Calculated properties

DFT-PBEsol predicts that Ba2TiNbO6 (P4/mmm) (on the lattice of Sr2TiNbO6) has a mean distance to the closest neighbouring atom of 2.128 angstrom and a mean distance d_avg of the 12 nearest atoms from the Ba site of 2.800 angstrom.
MACE-MPA-0+D3(BJ) (machine-learned potential) gives ordered InP0.5Sb0.5 (P-4m2) an incompressibility of 54 GPa.
PBE+D3(BJ) gives Ga5Al3Se8 (P3m1) (+3% biaxial strain in the (0001) plane, other dimensions held) a direction-averaged hole mass m_h (harmonic mean) of 0.252 m₀, a strain energy of 14.35 meV/atom and a ⟨σ_∥⟩ (tension positive) of 3.120 GPa.
DFT-PBE predicts that Cu6SnSb (Pmm2) (uniaxial [001] strain of +3%) has a lattice constant a of 4.284 angstrom, a unit cell dimension b of 5.537 angstrom, a cell length c of 5.068 angstrom, a density ρ of 8.588 g/cm^3, a mean distance to the closest neighbouring atom of 2.651 angstrom and a shortest Cu nearest-neighbour distance of 2.610 angstrom.
EAM (force field) gives ordered W0.5Mo0.5 (R3) (uniaxial [1-100] strain of -0.5%) a V/N of 17 Å³ per atom.
LDA+U gives Cd3Cu2MgO6 (P4mm) a V/N of 13 Å³ per atom.
DFT (LDA) predicts that ordered MoSe1.25Te0.75 (Pm) has a direction-averaged hole mass m_h (harmonic mean) of 1.341 m₀.
DFT-PBE gives ScBiFe2O6 (R3) (ferromagnetic (0001) planes stacked antiferromagnetically) a density ρ of 6.436 g/cm^3 and a mean distance to the closest neighbouring atom of 2.015 angstrom.
DFT-PBEsol gives MnTe (P63/mmc) (+1.2% (0001) biaxial strain) (remark: doubtful) a mean density of states in a window of roughly ±0.2 eV centred on E_F of 0.152 states/eV per atom.
DFT-PBEsol gives body-centered cubic Sr a second-order elastic constant C44 of 15.10 GPa and a Poisson's ratio (Voigt–Reuss–Hill average) of 0.267. Experimentally, Sr (fcc, Fm-3m) has a Poisson's ratio of 0.28 (polycrystal, derived from measured elastic moduli).
PW91 predicts that CdMnSe2 (R3m) (remark: doubtful: the gap is so narrow that the bands may be crossed or inverted) has a calculated band-gap energy of 0.1 eV.
DFT-PBE gives half-Heusler MnPtSn (F-43m) (+1% (111) biaxial strain) a mean density of states in a window of roughly ±0.2 eV centred on E_F of 0.612 states/eV per atom, a mean Fermi velocity ⟨v_F⟩ of 5.148 10⁵ m/s, a spin polarization around the Fermi energy of -20.79 % and a largest atomic spin magnetic moment of 3.661 μB. As measured, unstrained MnPtSn (cubic half-Heusler, F-43m) has an ordered moment of 3.52 μB (for Mn, 2 K, powder neutron diffraction).
MEAM (force field) gives Pt3Fe (Cmmm) (under biaxial strain of +4.5% in the (001) plane, other dimensions fixed) a strain energy of 85.78 meV/atom and a ⟨σ_∥⟩ (tension positive) of 18.81 GPa.
DFT-PBEsol predicts that RhIrO4 (Pmn21) has a lattice constant a of 3.125 angstrom, a unit cell dimension b of 8.947 angstrom, a cell length c of 4.479 angstrom, a density ρ of 9.525 g/cm^3, a mean distance to the closest neighbouring atom of 1.943 angstrom and a shortest Rh nearest-neighbour distance of 1.935 angstrom.
rev-vdW-DF2 gives Sn3GeO4 (P21) a V/N of 18 Å³ per atom.
DFT (LDA) predicts that CuScF2Cl2 (P4mm) (remark: doubtful: it includes the strain energy of another functional's geometry) has an enthalpy of formation of -2.4 eV/atom.
DFT-PBEsol predicts that Cu2InGaO4 (P-3m1) (under an applied pressure of 9 GPa) has a V/N of 12 Å³ per atom.
GFN1-xTB (tight binding) gives SnGe (P63/mmc) a V/N of 21 Å³ per atom.
PET-OMat-S (machine-learned potential) predicts that Cr2NbMoN4 (P3m1) has a V/N of 9 Å³ per atom.
GFN1-xTB (tight binding) predicts that SnGeSi6 (Pm) (+1.5% uniaxial strain along [010]) has a strain energy of 1.631 meV/atom and a uniaxial tensile stress (negative in compression) of 1.448 GPa.
DFT-PBE gives a nanosheet of SnGeIn4Te8 a mean density of states in a window of roughly ±0.2 eV centred on E_F of 0.259 states/eV per atom.
DFT (r2SCAN) gives Y2O3 (Pbcn) (remark: doubtful) a direction-averaged hole mass m_h (harmonic mean) of 1.845 m₀.
MACE-MPA-0 (machine-learned potential) gives Ni5Au2 (C2/m) (remark: without LO-TO splitting) a highest-frequency Γ mode without LO–TO splitting of 211 cm-1.
DFT-PBEsol gives ScGaAl2N4 (P-42m) (under biaxial strain of +1.6% in the (001) plane, other dimensions fixed) a mean distance to the closest neighbouring atom of 1.959 angstrom, a shortest N nearest-neighbour distance of 1.934 angstrom and a longest center-to-vertex distance in the N coordination polyhedron of 2.071 angstrom.
RPBE gives Cd3HgSTe3 (Pm) (+0.5% (100) biaxial strain) a V/N of 35 Å³ per atom.
TPSS predicts that TlSe (I4/mcm) (remark: doubtful) has a mean density of states in a window of roughly ±0.4 eV centred on E_F of 0.239 states/eV per atom.
DFT-PBE predicts that PbCdSnTe4 (R3m) (-4.5% uniaxial strain along [0001], other dimensions held) has a calculated band-gap energy of 0.0 eV.
DFT (LDA) predicts that gray selenium (Se) has a V/N of 23 Å³ per atom. Measurements on it find a volume of 27.26 Å³/atom (diffraction).
DFT-PBEsol predicts that YPbPSe (P4/mmm) has a mean density of states in a window of roughly ±0.2 eV centred on E_F of 0.043 states/eV per atom.
HSE06@PBE gives Ag2CO3 (C2/m) (on the lattice of Na2CO3) a calculated band-gap energy of 2.2 eV. When unstrained Ag2CO3 (monoclinic, P21/m) is measured, the band gap is 2.5 eV.
optB88-vdW predicts that InAl2N2As (P3m1) has an enthalpy of formation of -0.5 eV/atom.
DFT-PBE predicts that Li2TiWO6 (R3) has a calculated band-gap energy of 2.9 eV.